Calculated properties

compound, symmetry, case, method, remark, result, observed
TeSe3O, P1, "(010) plane strained biaxially by +2%, remaining dimensions unchanged", r²SCAN, -, theoretical minimum vertical band gap 1.615 eV, -
AuCuIn2O4, P-6m2, at 4 GPa, HISS, -, theoretical minimum vertical band gap 3.737 eV, -
AlTaO4, P2/c, -, HSE, -, theoretical minimum vertical band gap 5.524 eV, -
Pb5ZnS6, P-3m1, in the Pb5CdS6 lattice, LDA (VWN), -, theoretical minimum vertical band gap 0.339 eV, -
ordered Mg0.5Zn0.5S, Pmn21, -, r²SCAN, -, theoretical minimum vertical band gap 3.173 eV, -
LaSeO3F, P-1, "ε = -4.5% along [001], all other strain components zero", evGW0@r2SCAN, -, theoretical minimum vertical band gap 7.237 eV, -
ZrO2, P42/nmc, +4.5% shear strain between [100] and [001], HSE, -, theoretical minimum vertical band gap 5.796 eV, "ZrO2 (tetragonal, P42/nmc): smallest direct gap = 5.87 eV (film, nanostructure, 5 nm layers in Al2O3 nanolaminate, Al2O3 absorption subtracted, optical transmission and reflection)"
CdZn2Te3, Cc, (001) plane strained biaxially by -1.5%, GGA-PBEsol, -, theoretical minimum vertical band gap 1.010 eV, -
Mg6GeO8, Fm-3m, at 3 GPa, TPSS, -, theoretical minimum vertical band gap 4.407 eV, -
GaMoO4F, P4/nmm, at 12 GPa, r2SCAN+D3(BJ)-ATM, -, theoretical minimum vertical band gap 3.581 eV, -
SrP4, P21/c, -, HSE, -, theoretical minimum vertical band gap 1.363 eV, -
CsTlLi2Sn2S4, Cm, -, PBE0, doubtful: it relaxed to a cell whose proportions differ from the given one's by over 8%, theoretical minimum vertical band gap 2.678 eV, -
TiTeSe4, C2/m, in the ZrTeSe4 lattice, HSE06+D3(BJ), -, theoretical minimum vertical band gap 0.565 eV, -
BaPb2V6O18, C2, +4.5% shear strain between [001] and [010], HSE, -, theoretical minimum vertical band gap 4.149 eV; energy relative to the unstrained structure 1.785 meV per atom; shear component of the stress tensor 0.839 GPa, -
LaAlSeS, Pm, (001) plane strained biaxially by +1.6%, HISS, -, theoretical minimum vertical band gap 1.670 eV; energy relative to the unstrained structure 4.715 meV per atom; mean in-plane stress (negative in compression) 1.969 GPa, -
HgCd3S3Te, R3m, in the HgZn3S3Te lattice, HSE, -, theoretical minimum vertical band gap 0.267 eV, -
Zn6HgS6Se, R3m, -, DD-r2SCANH+SOC, -, theoretical minimum vertical band gap 2.270 eV, -
LuRhH6, R-3m, -, RS-DDH+SOC, -, theoretical minimum vertical band gap 2.670 eV, -
Mg2CdZnTe4, Pmm2, [010]–[100] shear strain: +1.12%, evGW0@r2SCAN, -, theoretical minimum vertical band gap 2.816 eV, -
MgZnCd2Te4, Cm, (010) plane strained biaxially by -1.5%, evGW0@PBEsol, -, theoretical minimum vertical band gap 1.889 eV, -
hexagonal zinc telluride, P63mc, [0001]–[1-100] shear strain: +3.38%, DD-RSH-CAM, -, theoretical minimum vertical band gap 2.434 eV, "ZnTe (P63mc): band gap = 2.3 eV (nanostructure, micro-photoluminescence of single nanowires at room temperature)"
strontium nitride chloride, P63/mmc, in the Ca2NCl lattice, MS2, -, theoretical minimum vertical band gap 1.828 eV, -
ZrAs2O6F2, P-3m1, -, GW (G0W0@HSE06), -, theoretical minimum vertical band gap 7.466 eV, -
BaS3, P-421m, -, HSE, -, theoretical minimum vertical band gap 2.444 eV, "BaS3 (P-421m): optical gap = 2.6 eV (give or take 0.1, at room temperature, from a Tauc plot of transmittance, on a polycrystalline film)"